Formula; Space group; System; Functional; Remark; Result; experimental value
orthorhombic RhCo₃; Cmmm; -; MACE-MPA-0 (machine-learned potential); without LO-TO splitting; highest phonon wavenumber at q = 0 (without LO–TO splitting) 242 1/cm; -
tetragonal HfWO₄; P4/mmm; biaxial ε∥ = +1%, (110) plane; rSCAN; -; density of states N(E) averaged over approximately EF ± 0.2 eV 0.684 states/eV per atom; -
orthorhombic Sc₃Fe₂AlO₉; Cmmm; -; GGA-PBEsol; -; theoretical Eg 0.0 eV; -
MgSn₂O₃; -; 2D slab, uniaxial strain εxx = +2%, x ∥ shortest lattice vector; DFT-LDA; -; electron affinity 2.8 eV; -
orthorhombic Sn₂SiGeO₈; Cmmm; at p = 8 GPa; GGA-PBEsol; -; "maximum first-shell Si–neighbour separation r_max 1.831 Å; ΔV/V -3.246 %"; -
trigonal ordered In₀.₅Al₀.₅N; P3m1; -; PET-MAD-S 1.6 (machine-learned potential); -; V/N 13 Å³/atom; -
orthorhombic Tl₂Cu₂SnS₄; Ibam; biaxial ε∥ = +2.4%, (100) plane; GGA-PBEsol; -; "lattice constant a 5.073 Å; b-axis lattice constant 11.58 Å; lattice parameter c 13.68 Å; crystal density 6.467 g/cm3; ⟨dNN⟩ 2.500 Å; shortest S–X distance (X in the first shell) 2.282 Å"; Tl2Cu2SnS4 (Ibam): a = 5.379, b = 11.268, c = 13.413 Å (175 K, diffraction, on the paper's own axes)
InGaS2; R3m; +1% biaxial strain in the (0001) plane; HSE06@PBE; -; theoretical smallest direct gap 1.392 eV; -